cesium mercury iodide Cs2Hg3I8 [No. 8]
functional: HSE06+D3
remark: it relaxed far from the starting structure
volume: 42.6 Å^3/atom
experimental value: volume 45.23 Å³/atom (294 K, diffraction)